Simulation summary

When tetragonal B1 Cl1 H4 Na2 (space group P4/nbm) is calculated with DFT-HSE06, the calculated minimum direct band gap is 7.31 eV.
We ran r2SCAN+rVV10 on orthorhombic Br4 Li2 Mg1 (space group Fmmm) and found that its calculated minimum direct band gap is 4.96 eV.
When orthorhombic O8 Pb1 Sn3 (space group Cmmm) is calculated with DFT-HSE06, the calculated minimum direct band gap is 1.89 eV and the calculated Eg (with SOC) is 1.91 eV.
We ran DFT-HSE06 on OsC2O2I2 (space group Fdd2) and found that its calculated minimum direct band gap is 3.15 eV and its calculated Eg (with SOC) is 2.74 eV.
We ran DFT-HSE06 on hexagonal Be3 O4 Pb1 (space group P6̄2c) and found that its calculated minimum direct band gap is 4.49 eV.
Measurements on PbS (rocksalt, Fm-3m) find a smallest direct gap of 0.41 eV (300 K, direct). We ran DFT-r2SCAN on hexagonal lead sulfide (PbS) (space group P6̄m2) and found that its calculated minimum direct band gap is 0.87 eV.
When tetragonal Be2 Hg1 Te4 Zn1 (space group I4̄) is calculated with DFT-HSE06, the calculated minimum direct band gap is 2.21 eV and the calculated Eg (with SOC) is 1.84 eV.
We ran DFT-HSE06 on monoclinic Cu2 Mo1 O5 (space group C2/m) and found that its calculated minimum direct band gap is 3.26 eV, its mass per unit volume is 4.57 g/cm³ and its energy above the lowest-energy combination of other phases is 24 meV per atom.
As measured, AlN (F-43m) has a smallest direct gap of 5.93 eV (film, spectroscopic ellipsometry). When AlN (space group P6cc) is calculated with DFT-r2SCAN, the calculated minimum direct band gap is 3.77 eV.
In experiments on Al2SiO4F2 (Pnma), the density is 3.57 g/cm³ (topaz). We ran DFT-HSE06 on Al2SiO4F2 (space group Pnma) and found that its calculated minimum direct band gap is 8.07 eV, its mass per unit volume is 3.55 g/cm³ and its energy above the lowest-energy combination of other phases is -28 meV per atom.
When monoclinic Au3 Mg2 O6 Ta1 (space group C2/m) is calculated with DFT-HSE06, the calculated minimum direct band gap is 2.11 eV and the calculated Eg (with SOC) is 1.81 eV.
We ran DFT-HSE06 on orthorhombic Cu1 Ga1 Hf1 S3 (space group Cmcm) and found that its calculated minimum direct band gap is 1.44 eV.
We ran DFT-HSE06 on triclinic Ag1 Ge4 Lu7 O20 (space group P1) and found that its calculated minimum direct band gap is 1.92 eV and its calculated Eg (with SOC) is 1.87 eV.
We ran DFT-HSE06 on tetragonal Ca2 F6 Pb1 (space group I4/mmm) and found that its calculated minimum direct band gap is 6.02 eV.
When monoclinic Al3 Ga1 Os2 (space group C2) is calculated with DFT-HSE06, the calculated minimum direct band gap is 1.55 eV and the calculated Eg (with SOC) is 0.95 eV.
Experiment gives Bi2Ti2O7 (Fd-3m) a band gap of 3.0 eV and a band gap of 2.9 eV (powder). When orthorhombic bismuth pyrotitanate (Bi₂Ti₂O₇) (space group Ima2) is calculated with DFT-HSE06, the calculated minimum direct band gap is 3.97 eV and the calculated Eg (with SOC) is 3.42 eV.
We ran DFT-HSE06 on K3PdH3 (space group P42/mnm) and found that its calculated minimum direct band gap is 2.49 eV and its calculated Eg (with SOC) is 2.47 eV.
When monoclinic F3 O1 Sb1 (space group P2₁/m) is calculated with DFT-HSE06, the calculated minimum direct band gap is 5.44 eV and the calculated Eg (with SOC) is 5.12 eV.
When TiGeVO6 (space group P42nm) is calculated with r2SCAN+U, the calculated minimum direct band gap is 1.61 eV.
We ran DFT-HSE06 on monoclinic Cs2 Si2 Te6 Ti1 (space group C2/m) and found that its calculated minimum direct band gap is 0.70 eV and its calculated Eg (with SOC) is 0.72 eV.
We ran r2SCANh on hexagonal Mg2 O3 Ti1 (space group P6̄m2) and found that its calculated minimum direct band gap is 2.25 eV, its mass per unit volume is 4.31 g/cm³ and its energy above the lowest-energy combination of other phases is 86 meV per atom.
When SrNiO2 (space group Pnma) is calculated with DFT-HSE06, the calculated minimum direct band gap is 3.98 eV and the calculated Eg (with SOC) is 3.84 eV.
When NbRuBi (space group F-43m) is calculated with HSEsol, the calculated minimum direct band gap is 2.24 eV, the calculated Eg (with SOC) is 0.99 eV, the mass per unit volume is 11.29 g/cm³ and the energy above the lowest-energy combination of other phases is -1 meV per atom.
When orthorhombic Ca3 O7 Sn2 (space group Cmc2₁) is calculated with DFT-HSE06, the calculated minimum direct band gap is 4.56 eV.